First-principles data

[LAK] CdCl2-type NiI2: theoretical bandgap = 1.62 eV; vs experiment: optical gap = 1.58 eV (assuming an indirect gap, at 7 K, from a Tauc plot of photocurrent, on a thick exfoliated flake)